First-principles data

Compound	Method	Volume [Å³/atom]	expt.
blue vitriol (CuSO4·5H2O)	PBE0	8.8	volume 8.72 Å³/atom (diffraction)